Benchmark for Cs3Y(PO4)2 (P21)

Volume. Measurements give 18.98 Å³/atom (296 K, diffraction). Calculations give 19.18 Å³/atom with r²SCAN.